Simulation summary

monoclinic In₃S₄ [C2/m] / DFT (PBEsol) / min. optical phonon freq. at Γ (imag. as negative) 60.74 cm-1
rhombohedral BaNi₃ [R3̄m], (0001) plane strained biaxially by +1.5% / TM / DOS near EF (about ±0.2 eV) 0.944 states/eV per atom / mean Fermi velocity ⟨vF⟩ 2.767 10⁵ m/s
orthorhombic C₂H₂N₂S [Pnma], under 4 GPa pressure / HSE06+D3(BJ) / min. optical phonon freq. at Γ (imag. as negative) 31.13 cm-1
RuC [Immm], on the lattice of RuB / r2SCAN meta-GGA / mean nearest-neighbor separation 2.077 Å / C-site bond distance averaged over the first neighbor shell 2.007 Å
hexagonal Hf₆VSb₂ [P6̄2m] / MACE-MPA-0 (machine-learned potential) / Voigt–Reuss–Hill shear modulus 45.04 GPa / isotropic Young's modulus in the Voigt–Reuss–Hill (VRH) scheme 118.0 GPa / C11 153.9 GPa / C12 78.85 GPa / C13 84.02 GPa / C33 129.9 GPa
rhombohedral Mg₂Cu₃Si [R3̄m] / RPA@r2SCAN / E_form -0.2 eV/atom
monoclinic Br (elemental bromine) [C2/m] / r2SCAN+rVV10 / volume 33 Å3/atom [experiment: Br (Cmce): volume 31.89 Å³/atom (5 K, diffraction)]
trigonal In₃GaS₄ [P3m1] / r2SCAN+D4 / volume 25 Å3/atom
GeC [R3m] / r2SCAN meta-GGA / E_form 0.3 eV/atom
K3GaF6 [I4/m] / HSE06 hybrid DFT / calculated bandgap 8.3 eV
V3Ag2 [I4/mmm] / PET-OMat-S (machine-learned potential) / E_form 0.2 eV/atom
monoclinic Hg₂Sn₂S₃Te [Cm] / DFT-LDA (remark: doubtful: it includes the strain energy of another functional's geometry) / E_form -0.3 eV/atom
AlGaTe3 [Pmm2] / DFT (PBEsol) (remark: doubtful: the gap is so narrow that the bands may be inverted) / orientationally averaged effective hole mass (harmonic average) 0.550 m_0
orthorhombic La₂TaN₃O [Immm] / MACE-MPA-0 (machine-learned potential) / volume 15 Å3/atom
CoNi4Al5 [P3m1], at 2 GPa / DFT-LDA / magnetic moment per atom 0.1 μB/atom
L12 TiCo3 [Pm-3m], +1.6% uniaxial strain along [111] / SOGGA11 / volume 12 Å3/atom [experiment: unstrained TiCo3 (Pm-3m): volume 11.38 Å³/atom (diffraction)]